Heusler Ni2MnIn: calculated and measured properties

Volume
- experiment: 14.01 Å³/atom (diffraction)
- experiment: 13.96 Å³/atom (diffraction)
- calculated, RPBE: 14.39 Å³/atom
- calculated, PBEsol: 13.22 Å³/atom
- calculated, HSEsol: 13.78 Å³/atom
- calculated, B3LYP: 14.54 Å³/atom
- calculated, PET-OMat-S (machine-learned potential): 13.78 Å³/atom
- calculated, HSE06: 14.3 Å³/atom
- calculated, AM05: 13.2 Å³/atom
- calculated, r²SCAN: 13.68 Å³/atom
- calculated, vdW-DF3-opt2: 13.52 Å³/atom
- calculated, PBE: 13.91 Å³/atom
- calculated, MS2: 13.49 Å³/atom
- calculated, BEEF-vdW: 14.28 Å³/atom
- calculated, LDA: 12.7 Å³/atom
- calculated, r2SCANh: 14.04 Å³/atom

Net moment
- experiment: 1.11 μB (saturation moment per atom, L2_1)
- experiment: 1.1 μB (saturation moment per atom, powder, ground-state spontaneous magnetisation)
- experiment: 1.085 μB (saturation moment per atom, low-temperature magnetization)
- experiment: 1.143 μB (saturation moment per atom, low-temperature magnetization)
- calculated, PBE: 1.064 μB/atom
- calculated, revPBE: 1.038 μB/atom
- calculated, AM05: 1.04 μB/atom
- calculated, BEEF-vdW: 1.095 μB/atom
- calculated, RPBE: 1.068 μB/atom
- calculated, PBE+D3: 1.05 μB/atom
- calculated, PBEsol: 1.042 μB/atom
- calculated, PBE0: 1.5 μB/atom
- calculated, vdW-DF3-opt2: 1.032 μB/atom
- calculated, HSE06: 1.5 μB/atom
- calculated, BLYP: 1.062 μB/atom
- calculated, LDA (VWN): 1.044 μB/atom
- calculated, r²SCAN: 1.21 μB/atom
- calculated, LDA: 1.007 μB/atom

Formation energy
- experiment: -98 kJ/mol, or -0.254 eV per atom (formation enthalpy, give or take 0.021, by direct reaction calorimetry)
- experiment: -97.99 kJ/mol, or -0.2539 eV/atom (formation enthalpy, 298 K, direct reaction calorimetry)
- calculated, PET-OMATPES (a learned potential that was trained on r2SCAN), at its own relaxed structure and not DFT's: -0.24 eV/atom
- calculated, LDA: 0.004 eV/atom
- calculated, B3LYP: -0.243 eV/atom
- calculated, r²SCAN: -0.208 eV/atom
- calculated, PBE: -0.076 eV/atom
- calculated, PBEsol: -0.085 eV/atom
- calculated, r2SCAN0: -0.342 eV/atom
- calculated, HSEsol: -0.329 eV/atom
- calculated, PET-OMat (a learned potential that was trained on PBE), at its own relaxed structure and not DFT's: -0.089 eV/atom
- calculated, r2SCANh: -0.27 eV/atom
- calculated, PBE0: -0.333 eV/atom
- calculated, AM05: -0.075 eV/atom
- calculated, r2SCAN+D4: -0.215 eV/atom
- calculated, HSE06: -0.309 eV/atom

Lattice constant a
- experiment: 6.071 Å (L2_1, X-ray diffraction)
- experiment: 6.068 Å (diffraction)
- experiment: 6.071 Å (X-ray diffraction)
- experiment: 6.069 Å (cubic L2_1 austenite, powder, 300 K, XRD)
- calculated, PBE: 6.061 Å
- calculated, RPBE: 6.129 Å
- calculated, LAK: 6.16 Å
- calculated, r²SCAN: 6.031 Å
- calculated, vdW-DF2: 6.223 Å
- calculated, HSE06: 6.116 Å
- calculated, PBEsol: 5.959 Å
- calculated, revTPSS: 5.959 Å
- calculated, LDA: 5.878 Å
- calculated, BEEF-vdW: 6.113 Å
- calculated, AM05: 5.955 Å
- calculated, r2SCAN+rVV10: 6.001 Å
- calculated, PBE0: 6.112 Å
- calculated, rVV10: 6.081 Å